Computed values

Formula & Space group & Case & Theory & Remark & Result & experimental value \\
\hline
ZrGeSiO6 & P2 & at the lattice parameters of TiGeSiO6 & rSCAN & - & theoretical smallest direct gap 5.451 eV & - \\
Mo3Sb7 & Im-3m & +1.5% uniaxial strain along [111], other dimensions held & PET-OMAD-S (machine-learned potential) & - & energy relative to the unstrained cell 3.036 meV/atom; uniaxial stress, positive in tension 2.944 GPa & - \\
Ge2SiN4 & Pm & +1.2% shear, axes [001] and [010] & PBEsol & - & mean distance to the nearest neighbour 1.786 Å; shortest distance from N to its first shell of neighbours 1.737 Å; longest distance from N to its first shell of neighbours 1.874 Å & - \\
Li2MnV3O8 & R-3m & external pressure of 2 GPa & MACE-MPA-0 (machine-learned potential) & - & enthalpy relative to the R3m structure 19.44 meV/atom & - \\
ZrW3Si4 & Pmm2 & - & PBE & - & theoretical band gap 0.00 eV & - \\
FePSe3 & R-3 & external pressure of 6 GPa & PBEsol & doubtful & density of states within about 0.2 eV of the Fermi level 0.472 states/eV per atom & - \\
zinc-blende GaP & F-43m & - & r²SCAN & - & shear modulus (Hill average) 57.42 GPa; Young's modulus (Hill average) 141.7 GPa; elastic constant C11 140.0 GPa; elastic constant C12 62.83 GPa; elastic constant C44 74.95 GPa & shear modulus = 55.3 GPa (isotropic average of measured elastic constants), Young's modulus = 142 GPa, C11 = 141 GPa, C12 = 62.1 GPa (298 K), C44 = 70.33 GPa (single crystal, 300 K) \\
Al2PAs & R3m & - & MACE-MPA-0+D3(BJ) (machine-learned potential) & without LO-TO splitting & highest zone-center phonon frequency 412 cm⁻¹ & - \\
bcc lithium & - & - & revPBE & - & volume 20.8 Å³ per atom & volume = 21.63 Å³/atom (293 K, diffraction) \\
Ba2OTe & P3m1 & external pressure of 1.5 GPa & PBE & - & lattice constant a 4.570 Å; lattice constant c 8.417 Å; density 4.562 g/cm³; mean distance to the nearest neighbour 2.763 Å; shortest distance from Te to its first shell of neighbours 3.218 Å; longest distance from Te to its first shell of neighbours 3.281 Å & - \\
Na9Sn4 & Cmcm & - & r²SCAN+rVV10 & - & density of states within about 0.4 eV of the Fermi level 0.274 states/eV per atom & - \\
Ti3V3GeSi2 & P-6 & - & SevenNet-0 (machine-learned potential) & - & bulk modulus 161 GPa & - \\
GaSnB2 & R-3m & at 7.5 GPa & PBEsol & - & density of states within about 0.2 eV of the Fermi level 0.367 states/eV per atom; mean Fermi velocity 11.95 10⁵ m/s & - \\
Cd3BN3 & P4/mmm & under uniaxial strain of -1% in the [100] direction & PBEsol & - & theoretical band gap 0.00 eV & - \\
InGaN2 & P3m1 & uniaxially strained by -1.5% along [11-20], zero transverse strain & PBEsol & - & theoretical band gap 0.29 eV & In0.5Ga0.5N (alloy, wurtzite, P63mc): band gap = 1.75 eV (film, 295 K, optical absorption) \\
CaMnFeP2 & I-4m2 & +1% equibiaxial strain in (001) & PBE & - & volume 15.0 Å³ per atom & - \\
KNO3 & R3m & +2% uniaxial strain along [1-100] & PBE & - & lattice constant a 5.597 Å; lattice constant c 9.350 Å; density 2.013 g/cm³; mean distance to the nearest neighbour 1.586 Å; shortest distance from N to its first shell of neighbours 1.269 Å; longest distance from N to its first shell of neighbours 1.272 Å & unstrained KNO3 (Pnma): density = 2.1 g/cm³ (specific gravity); unstrained KNO3 (R3m): a = 5.487, c = 9.156 Å (diffraction) \\
TiTaNbN3 & Imm2 & +0.5% uniaxial strain along [010] & PBEsol & - & density of states within about 0.2 eV of the Fermi level 0.405 states/eV per atom; energy relative to the unstrained cell 0.528 meV/atom; uniaxial stress, positive in tension 3.346 GPa & - \\
Pt2S2SeTe & C2/m & - & r²SCAN+D3(BJ) & - & volume 21.8 Å³ per atom & - \\
ScAlN2 & P-6m2 & at the lattice parameters of GaAlN2 & PET-OMAD-S (machine-learned potential) & - & lowest optical phonon at the zone centre (negative if imaginary) -244.2 cm⁻¹ & - \\
ZrSi3O8 & Fmm2 & +3% equibiaxial strain in (100) & PBEsol & doubtful & hole mass (harmonic mean over directions) 1.767 m_e & - \\
BaAg2S2 & P-3m1 & - & PBEsol & - & shear modulus (Hill average) 18.39 GPa; Young's modulus (Hill average) 50.23 GPa; elastic constant C11 100.4 GPa; elastic constant C12 41.57 GPa; elastic constant C13 42.97 GPa & - \\
CaCdF4 & R-3m & +0.75% biaxial strain in the (10-10) plane & GLLB-SC & doubtful & hole mass (harmonic mean over directions) 2.735 m_e & - \\
MgCu2-type lanthanum dialuminide & - & external pressure of 6 GPa & r²SCAN & - & lowest optical phonon at the zone centre (negative if imaginary) 116.6 cm⁻¹ & - \\
rocksalt strontium oxide & Fm-3m & under uniaxial strain of -1% in the [001] direction & CHGNet 0.3.0 (machine-learned potential) & - & volume 17.5 Å³ per atom & unstrained SrO (Fm-3m): volume = 17.19 Å³/atom (298 K, diffraction) \\
LiIn3 & Pm-3m & - & LDA & - & density 6.773 g/cm³; mean distance to the nearest neighbour 3.123 Å; lattice constant a 4.417 Å; mean distance from the Li site to its 12 nearest neighbours 3.123 Å & - \\
Zn4S3Se & P3m1 & - & HSE06 & - & theoretical band gap 2.85 eV & - \\
TlAlF4 & P4/mmm & +3% uniaxial strain along [001] & PBEsol & - & mean transverse strain -0.424 % & - \\
PbHgS2 & R3m & - & PBE+D3 & without LO-TO splitting & highest zone-center phonon frequency 236 cm⁻¹ & - \\
wurtzite aluminum arsenide & P6_3mc & - & GW (G0W0@LDA) & - & theoretical band gap 2.18 eV & AlAs (F-43m): band gap = 2.17 eV (indirect, approximate) \\
HfTiV2O8 & P2 & at 3 GPa & PBEsol & - & longest distance from V to its first shell of neighbours 1.962 Å; change in volume -1.585 % & - \\
magnesium orthotitanate & P-3m1 & at the lattice parameters of Mg2SiO4 & MACE-MPA-0 (machine-learned potential) & - & lowest optical phonon at the zone centre (negative if imaginary) 90.80 cm⁻¹ & - \\